First-principles data

Crystal & Space group & System & experiment & Functional & Volume [Å³/atom] \\
\hline
orthorhombic zirconium monosulfide & #63 & - & ZrS (P4/nmm): volume = 19.88 Å³/atom (diffraction) & HSE06 & 17.4 \\
monoclinic InCu$_{2}$Ga$_{3}$O$_{6}$ & #12 & - & - & r²SCAN+D3(BJ)-ATM & 11.5 \\
trigonal ordered AlAs$_{0.25}$Sb$_{0.75}$ & #156 & -1.5% [0001] uniaxial strain & - & r²SCAN & 27.6 \\
monoclinic Rb$_{2}$AuCuSe$_{2}$ & #12 & - & - & optB88-vdW & 34.4 \\
tetragonal Ag$_{2}$GaInS$_{4}$ & #82 & - & - & LDA & 21.8 \\
orthorhombic SrZn$_{2}$O$_{3}$ & #65 & - & - & HSE12s & 13.8 \\
orthorhombic Sc$_{2}$Se$_{2}$Te & #71 & - & - & LDA & 24.9 \\
monoclinic ZrTi$_{2}$Pt$_{3}$GeSi$_{2}$ & #8 & - & - & HSE06 & 17.6 \\